Formula, Symmetry, Case, experiment, Method, Remark, Result
UCo₂Ni₂Sn, Imm2, +2.4% isotropic strain within the (100) plane, -, PBEsol, -, lattice constant a 4.681 Å; lattice constant b 5.068 Å; lattice constant c 7.064 Å; density 11.73 g/cm³; mean distance to the nearest neighbour 2.521 Å; shortest distance from Sn to its first shell of neighbours 2.795 Å
LuVPO, Pmma, +1% biaxial strain in the (100) plane, -, HSE06, -, lattice constant a 5.602 Å; lattice constant b 4.152 Å; lattice constant c 5.998 Å; density 6.497 g/cm³; mean distance to the nearest neighbour 2.256 Å; shortest distance from Lu to its first shell of neighbours 2.121 Å
Cs₅AuO₂Te, P4/mmm, uniaxial strain ∥ [001]: +0.75%, -, HSE06, -, lattice constant a 5.988 Å; lattice constant c 9.924 Å; density 4.765 g/cm³; mean distance to the nearest neighbour 2.779 Å; shortest distance from Te to its first shell of neighbours 3.998 Å; longest distance from Te to its first shell of neighbours 4.234 Å
MgZn₂O₃, P3̄m1, -, -, HSE06, -, lattice constant a 3.010 Å; lattice constant c 14.76 Å; density 5.824 g/cm³; mean distance to the nearest neighbour 2.124 Å; shortest distance from Zn to its first shell of neighbours 2.137 Å; longest distance from Zn to its first shell of neighbours 2.145 Å
PbSb₂O₆, P3̄1m, -, "a = 5.295, c = 5.372 Å (diffraction)", r²SCAN, -, lattice constant a 5.318 Å; lattice constant c 5.405 Å; density 6.857 g/cm³; mean distance to the nearest neighbour 2.062 Å; shortest distance from Pb to its first shell of neighbours 2.572 Å; longest distance from Pb to its first shell of neighbours 2.572 Å
wurtzite MgS, P6₃mc, -, "MgS (NaCl type, Fm-3m): density = 2.66 g/cm³", HSE06, -, lattice constant a 4.026 Å; lattice constant c 6.445 Å; density 2.069 g/cm³; mean distance to the nearest neighbour 2.448 Å
Rb₂CoF₄, I4/mmm, uniaxial strain ∥ [110]: +2%, "unstrained Rb2CoF4 (K2NiF4 type, I4/mmm): a = 4.135, c = 13.67 Å", r²SCAN, -, lattice constant a 4.160 Å; lattice constant c 13.56 Å; density 4.330 g/cm³; mean distance to the nearest neighbour 2.255 Å; shortest distance from Rb to its first shell of neighbours 2.819 Å; longest distance from Rb to its first shell of neighbours 2.979 Å
IrB₂, Pmmn, pressure: 20 GPa, -, r²SCAN, -, lattice constant a 3.054 Å; lattice constant b 4.459 Å; lattice constant c 3.966 Å; density 13.15 g/cm³; mean distance to the nearest neighbour 1.891 Å; shortest distance from Ir to its first shell of neighbours 2.126 Å
SnPt₄Te₁₀, C2/m, pressure: 3 GPa, -, r2SCAN+D3(BJ), -, lattice constant a 22.19 Å; lattice constant b 4.038 Å; lattice constant c 8.754 Å; density 9.711 g/cm³; mean distance to the nearest neighbour 2.703 Å; mean distance from the Te site to its 3 nearest neighbours 2.734 Å
Hf₃ZrO₈, R3̄m, pressure: 10 GPa, -, r²SCAN, -, lattice constant a 3.529 Å; lattice constant c 34.58 Å; density 10.08 g/cm³; mean distance to the nearest neighbour 2.154 Å; shortest distance from Hf to its first shell of neighbours 2.149 Å; longest distance from Hf to its first shell of neighbours 2.159 Å
GeF4, C2/c, -, -, HSE06+D3, doubtful: two programs disagree under rVV10, lattice constant a 9.186 Å; lattice constant b 4.477 Å; lattice constant c 8.560 Å
CH4N2O, P-421m, at 3 GPa, "CH4N2O (P-421m) at ambient pressure: a = 5.578, c = 4.686 Å (293 K, diffraction)", r2SCAN+D3(BJ), -, lattice constant a 5.216 Å; lattice constant c 4.598 Å; density 1.595 g/cm³; mean distance to the nearest neighbour 1.075 Å
MoSn2S2Se4, P3m1, at 3 GPa, -, r2SCAN+rVV10, -, lattice constant a 3.600 Å; lattice constant c 17.39 Å; density 6.069 g/cm³; mean distance to the nearest neighbour 2.582 Å
CsIrS₂, R3m, -, -, r²SCAN, -, lattice constant a 3.748 Å; lattice constant c 22.23 Å; density 7.169 g/cm³; mean distance to the nearest neighbour 2.652 Å
Fe2Co7Pt3, Cm, -3% biaxial strain in the (001) plane, -, PBEsol, -, lattice constant a 12.81 Å; lattice constant b 2.538 Å; lattice constant c 8.486 Å; density 13.36 g/cm³; mean distance to the nearest neighbour 2.400 Å; shortest distance from Co to its first shell of neighbours 2.331 Å
Fr₂CuF₅, P4/mmm, -, -, r²SCAN, -, lattice constant a 6.668 Å; lattice constant c 4.030 Å; density 5.604 g/cm³; mean distance to the nearest neighbour 2.210 Å
Ca₂Pt₂GaSn₃, Cm, pressure: 0.5 GPa, -, r²SCAN, -, lattice constant a 10.78 Å; lattice constant b 4.384 Å; lattice constant c 7.352 Å; density 8.564 g/cm³; mean distance to the nearest neighbour 2.779 Å
ZnAl₄As₄Se, R3m, -, -, HSE06, -, lattice constant a 4.021 Å; lattice constant c 49.26 Å; density 3.987 g/cm³; mean distance to the nearest neighbour 2.441 Å
Li3N, P6/mmm, -1.2% biaxial strain in the (0001) plane, "unstrained Li3N (P6/mmm): a = 3.648, c = 3.875 Å (293 K, powder X-ray diffraction), density = 1.28 g/cm³", PBEsol, -, lattice constant a 3.566 Å; lattice constant c 3.854 Å; density 1.363 g/cm³; mean distance to the nearest neighbour 1.993 Å; shortest distance from N to its first shell of neighbours 1.927 Å; longest distance from N to its first shell of neighbours 2.059 Å
A15 V₃Pd, Pm3̄n, -, a = 4.816 Å (Cr3Si type), r²SCAN, -, lattice constant a 4.781 Å; density 7.879 g/cm³; mean distance to the nearest neighbour 2.461 Å; shortest distance from V to its first shell of neighbours 2.390 Å; longest distance from V to its first shell of neighbours 2.928 Å
Ta₆W₅Nb, Immm, -1.5% isotropic strain within the (001) plane, -, r²SCAN, -, lattice constant a 4.513 Å; lattice constant b 6.376 Å; lattice constant c 13.98 Å; density 17.32 g/cm³; mean distance to the nearest neighbour 2.759 Å; shortest distance from Nb to its first shell of neighbours 2.774 Å
MgTi₂O₄, Cmcm, -, "MgTi2O4 (spinel, Fd-3m): density = 4.05 g/cm³ (pycnometry)", r²SCAN, -, lattice constant a 2.879 Å; lattice constant b 9.580 Å; lattice constant c 9.919 Å; density 4.469 g/cm³; mean distance to the nearest neighbour 2.028 Å; shortest distance from Mg to its first shell of neighbours 2.058 Å
C₂Si₃, Imma, pressure: 4.5 GPa, -, r²SCAN, -, lattice constant a 3.148 Å; lattice constant b 3.176 Å; lattice constant c 23.92 Å; density 3.007 g/cm³; mean distance to the nearest neighbour 1.874 Å; shortest distance from Si to its first shell of neighbours 1.881 Å
RuCo4Ni5, P3m1, -, -, PBEsol, -, lattice constant a 2.499 Å; lattice constant c 19.95 Å; density 9.698 g/cm³; mean distance to the nearest neighbour 2.445 Å